First-principles data

crystal & space group & functional & result & experiment \\
\hline
Sn$_2$Nb$_2$O$_7$ pyrochlore & - & r2SCAN & m$_h$* along the heaviest direction 4.59 m₀; VB1–VB2 splitting at the VBM 0.00 eV; closest approach in energy of the next band to the lowest conduction band in the vicinity of the CBM 0.00 eV; minimum splitting between the top two valence bands near the VBM 0.00 eV; energy separation between the CBM and the opposite-spin conduction band edge 0.00 eV; energy separation between the VBM and the opposite-spin valence band edge 0.00 eV & - \\
Rb$_5$TlS$_4$ & P-42m & r2SCAN & atomic volume 37.7 A^3/atom & - \\
K$_2$AgSb & Cmcm & r2SCAN+rVV10 & atomic volume 33.3 A^3/atom & K2AgSb (C2221): volume = 33.97 Å³/atom (diffraction) \\
Cd$_2$PI & P-42c & r2SCAN with spin-orbit coupling & r²SCAN band gap including spin–orbit coupling 1.37 eV & - \\
Mg$_2$Rh & I4/mmm & r2SCAN & atomic volume 16.9 A^3/atom & - \\
triclinic NbS$_3$ & - & r2SCAN+rVV10 & crystal density 4.09 g/cm³; formation energy with respect to competing phases 21 meV per atom; cohesive energy per atom 4.95 eV atom⁻¹ & density = 4.143 g/cm³ (distorted ZrSe3 type) \\
Li$_2$TiHg$_3$ & P4/mmm & r2SCAN & crystal density 10.34 g/cm³; cohesive energy per atom 1.80 eV atom⁻¹; electronic DOS g(E$_F$) 0.402 per eV per atom & - \\
La$_2$O$_2$Se & P-3m1 & vdW-DF-cx & atomic volume 20.3 A^3/atom & volume = 20.44 Å³/atom (diffraction) \\